Simulation summary

Al₆LaMn [P4/mmm], spins antiparallel between neighbouring (001) planes
functional: GGA-PBEsol
magnetic moment per atom: 0.00 μB per atom

Co₂Fe₅Pd [I4̄m2], biaxial ε∥ = +0.5%, (001) plane
functional: PBEsol+DMFT
maximum long-time d-shell magnetic moment in the paramagnetic phase: 2.326 μB
highest instantaneous on-site magnetic moment of the d electrons: 2.634 μB

palmierite-type strontium orthovanadate
functional: MACE-MPA-0 (machine-learned potential)
mean atomic volume: 14.7 Å3/atom
experiment: volume = 14.10 Å³/atom (diffraction)

NaCl-type yttrium monoselenide
functional: r²SCAN
remark: without LO-TO splitting
highest phonon wavenumber at q = 0 (without LO–TO splitting): 206 cm⁻¹

Ni₅Sn₂ [P4/mmm], with the lattice vectors of Pt₅Sn₂
functional: optB86b-vdW
electronic DOS in a window of about ±0.2 eV centered on the Fermi energy: 0.684 states/eV per atom

HfMg₂N₄Ti [P1]
functional: HSE
E_form: -1.54 eV/atom

C₃In₃Sc [P6₃/mmc]
functional: GGA-PBEsol
elastic stiffness constant C13: 59.47 GPa
elastic stiffness constant C33: 181.0 GPa
elastic stiffness constant C44: 72.04 GPa
polycrystalline Poisson's ratio ν (Hill average): 0.254
longitudinal sound speed in the polycrystalline material: 5.793 km/s
isotropic aggregate VS: 3.329 km/s

1T-platinum diselenide [P3̄m1], under biaxial strain of +2.25% in the (0001) plane, other dimensions fixed
functional: r²SCAN+D3(BJ)
min. optical phonon freq. at Γ (imag. as negative): 170.6 cm⁻¹

beta-molybdenum monoboride, +0.8% uniaxial strain parallel to [010]
functional: r²SCAN+D3(BJ)-ATM
strain energy Es: 0.897 meV per atom
tension-positive uniaxial stress: 3.388 GPa

AlB2-type NbB2 [P6/mmm], +6.75% shear strain between [1-100] and [11-20]
functional: SCAN
electronic DOS in a window of about ±0.2 eV centered on the Fermi energy: 0.326 states/eV per atom
mean Fermi velocity ⟨vF⟩: 8.402 10⁵ m/s

MnNi₁₂Pd₃ [P4/mmm]
functional: r²SCAN
magnetic moment per atom: 0.85 μB per atom

Ag₄ScSr₂YZn₄ [C2/m], under +3.38% shear between [001] and [010]
functional: MS-B86bl
calculated band-gap energy: 0.00 eV

Bi₂O₆Sr [P3̄1m], external pressure of 7.5 GPa
functional: PET-OMAD-S (machine-learned potential)
mean atomic volume: 14.6 Å3/atom
experiment: Bi2O6Sr (P-31m) at ambient pressure: volume = 15.77 Å³/atom (diffraction)

C6H6N2O2S [P-1]
functional: rVV10
remark: doubtful
hole effective mass (harmonic mean over directions): 6.113 m0

Cs₂CuKP₂Rb₂ [R3̄m]
functional: r²SCAN
hole effective mass (harmonic mean over directions): 1.596 m0

trimanganese silicide [Pm3̄m]
functional: PET-OMat-S (machine-learned potential)
remark: without LO-TO splitting
highest phonon wavenumber at q = 0 (without LO–TO splitting): 359 cm⁻¹